Computed values

Q: What does PBE0@PBE give for a two-dimensional structure of BiSbTe3?
A: The electron affinity is 4.07 eV.

Task: estimate the MACE-MPA-0 (machine-learned potential) result for a two-dimensional structure of Hf4SeS3Te4 (under an in-plane biaxial strain of +2%).
Answer: energy relative to the unstrained cell 6.304 meV/atom and mean in-plane stress, positive in tension 1.146 N/m

Task: estimate the MACE-MPA-0+D3(BJ) (machine-learned potential) result for Al3ScLa2O9 (Cmmm) (under 2 GPa pressure).
Answer: volume 10.3 Å³ per atom

Q: What does DFT (PBEsol) give for NiRb2O2 (I4/mmm)?
A: The calculated band gap is 0.89 eV.

Q: What does DFT (LDA) give for CdHgEu2 (Fm-3m) (with the lattice vectors of Eu2HgIn)?
A: The mean Fermi velocity is 4.929 10⁵ m/s and the largest spin moment on one atom is 7.056 μB.

Q: What does GLLB-SC give for rosiaite-type SrSb2O6?
A: The mean electron effective mass is 0.50 electron masses.

Task: estimate the WC result for PdCoMn2 (P4/mmm).
Answer: net magnetic moment 2.26 μB per atom

Q: What does DFT (PBEsol) give for Mo3W4 (Fmm2) (+2% axial strain in the [010] direction)?
A: The longest distance from W to its first shell of neighbours is 2.757 Å and the mean transverse strain is -0.567 %.

Task: estimate the MACE-MPA-0 (machine-learned potential) result for BaPb2Sn3O9 (P4/mmm) (+1% biaxial strain in the (001) plane).
Answer: volume 14.4 Å³ per atom

Task: estimate the GFN1-xTB (tight binding) result for SnSi5C2 (Cm) (+3% biaxial strain in the (001) plane, other dimensions held).
Answer: density of states within about 0.2 eV of the Fermi level 0.157 states/eV per atom, energy relative to the unstrained cell 21.43 meV/atom and mean in-plane stress, positive in tension 6.480 GPa

Task: estimate the GFN1-xTB (tight binding) result for Ge5C3 (P-43m) (+1% axial strain in the [001] direction).
Answer: calculated band gap 0.00 eV

Task: estimate the optB88-vdW result for ZrHfC2 (R-3m).
Answer: density of states within about 0.2 eV of the Fermi level 0.144 states/eV per atom

Q: What does DFT (PBE) give for ZrN (Fm-3m) (on the lattice of InN)?
A: The density of states within about 0.2 eV of the Fermi level is 0.368 states/eV per atom, the mean Fermi velocity is 9.465 10⁵ m/s, the shear modulus (Hill average) is 125.2 GPa, the Young's modulus (Hill average) is 306.4 GPa, the elastic constant C11 is 382.1 GPa and the elastic constant C12 is 85.60 GPa.
Measurements on unstrained ZrN (Fm-3m) find a C11 of 471 GPa (295 K, neutron scattering). Measurements on unstrained ZrN (fcc, Fm-3m) find a Young's modulus of 510 GPa. Measurements on unstrained ZrN (rock salt, Fm-3m) find a shear modulus of 153 GPa (average shear modulus) and a C12 of 88 GPa.

Task: estimate the PET-OMAD-S (machine-learned potential) result for Zn4BeS5 (I-4m2).
Answer: formation energy -0.87 eV per atom

Task: estimate the RPBE result for RbAlO2 (Fd-3m).
Answer: calculated smallest direct gap 3.746 eV

Task: estimate the DFT (LDA) result for vacancy-ordered double perovskite Cs2TeCl6 (Fm-3m) (-1.5% uniaxial strain along [110], other dimensions held).
Answer: energy relative to the unstrained cell 0.765 meV/atom and uniaxial stress, positive in tension -0.596 GPa

Q: What does DFT (PBE) give for 27R-SiC (R3m) (+0.75% uniaxial strain along [1-100])?
A: The lattice constant a is 3.110 Å, the lattice constant c is 68.32 Å, the density is 3.155 g/cm³, the mean distance to the nearest neighbour is 1.897 Å, the shortest distance from C to its first shell of neighbours is 1.896 Å and the longest distance from C to its first shell of neighbours is 1.905 Å.
In experiments on unstrained SiC (27R, R3m), a = 3.073, c = 67.86 Å and the density is 3.21 g/cm³.

Task: estimate the DFT (r2SCAN) result for AlInYN3 (P3m1).
Answer: elastic constant C13 95.11 GPa, elastic constant C33 406.2 GPa and elastic constant C44 95.99 GPa

Q: What does rev-vdW-DF2 give for cubic perovskite ZrSrO3?
A: The lowest optical phonon at the zone centre (negative if imaginary) is -61.77 cm⁻¹.

Q: What does DFT (PBEsol) give for SnCd4Se4Te (R3m)?
A: The density of states within about 0.2 eV of the Fermi level is 0.130 states/eV per atom.

Task: estimate the GFN1-xTB (tight binding) result for Al5GaP3As3 (P3m1).
Answer: lowest optical phonon at the zone centre (negative if imaginary) 38.87 cm⁻¹

Task: estimate the DFT (LDA) result for MgGeSi2P4 (I-4).
Answer: density of states within about 0.2 eV of the Fermi level 0.228 states/eV per atom

Task: estimate the WC result for Ba3HfZr2O9 (P4/mmm) (remark: doubtful: it includes the strain energy of another functional's geometry).
Answer: formation energy -3.40 eV per atom

Task: estimate the MACE-MPA-0 (machine-learned potential) result for VFeO4 (Cmmm).
Answer: volume 10.5 Å³ per atom
Experiment gives VFeO4 (Cmcm) a volume of 11.86 Å³/atom (diffraction).

Q: What does PET-OMat-S (machine-learned potential) give for BaSnSTe (Pmm2) (remark: without LO-TO splitting)?
A: The highest zone-center phonon frequency is 239 cm⁻¹.

Task: estimate the DFT (PBEsol) result for GaMo4Se4S4 (Cm) ([001] axis strained by -2.25%, remaining dimensions unchanged).
Answer: largest spin moment on one atom 0.122 μB, energy relative to the unstrained cell 5.054 meV/atom and uniaxial stress, positive in tension -3.938 GPa

Q: What does SCAN give for B1 LiBr?
A: The formation energy is -1.84 eV per atom.
In the lab, LiBr (Fm-3m) shows a formation enthalpy of -1.815 eV/atom (298 K).

Task: estimate the SevenNet-l3i5 (machine-learned potential) result for TiHfBa2Se6 (P-3m1) (remark: without LO-TO splitting).
Answer: highest zone-center phonon frequency 242 cm⁻¹

Task: estimate the WC result for zinc blende CdSe.
Answer: shear modulus (Hill average) 15.35 GPa, Young's modulus (Hill average) 42.00 GPa, elastic constant C11 64.67 GPa, elastic constant C12 47.26 GPa and elastic constant C44 22.44 GPa
In experiments on CdSe (F-43m), the Young's modulus is 53 GPa (film, on GaSb (211)B substrate, nanoindentation). In experiments on CdSe (P63mc), the shear modulus is 15.3 GPa.

Task: estimate the DFT (r2SCAN) result for NiPdPtFe (Pmmm).
Answer: density of states within about 0.2 eV of the Fermi level 0.550 states/eV per atom, mean Fermi velocity 4.068 10⁵ m/s, spin polarisation near the Fermi level -53.96 % and largest spin moment on one atom 3.567 μB

Q: What does HSE06@PBE give for Li2SbOF5 (P3_1) (+1.6% (0001) biaxial strain)?
A: The calculated band gap is 4.51 eV.

Q: What does GFN1-xTB (tight binding) give for Ti3HfO8 (C222) (-1.2% axial strain in the [010] direction) (remark: doubtful)?
A: The hole mass (harmonic mean over directions) is 3.567 m_e.